Simulation summary

Q: What does HSE06 give for a two-dimensional crystal of ZrSnSSe₃?
A: The calculated band gap is 0.68 eV.

Task: estimate the r2SCAN result for Sb2AlGaN4 (Pm).
Answer: calculated band gap 0.69 eV

Task: estimate the SCAN result for TaTiCN (R3m, rhombohedral).
Answer: calculated band gap 0.00 eV

Q: What does r2SCAN give for ZrSn₂GeSi₂N₈ (Pm, monoclinic) ([001] axis strained uniaxially by -4.5%)?
A: The calculated band gap is 1.77 eV.

Task: estimate the PBEsol result for δ-WN (P-6m2) (-1.6% biaxial strain in the (0001) plane).
Answer: calculated band gap 0.00 eV

Measurements on unstrained LiBO2 (P21/c) find an optical gap of 7.56 eV (vacuum-UV transmission cutoff).
Q: What does HSE06@PBE give for α-LiBO₂ ([001] axis strained uniaxially by -0.75%)?
A: The calculated band gap is 7.51 eV.

Task: estimate the PBE result for InAlO₃ (R32, rhombohedral).
Answer: calculated band gap 2.34 eV

Q: What does HSE06@PBE give for ordered Hf₀.₂₅Zr₀.₇₅Se₂ (P4̄m2, tetragonal)?
A: The calculated band gap is 1.28 eV.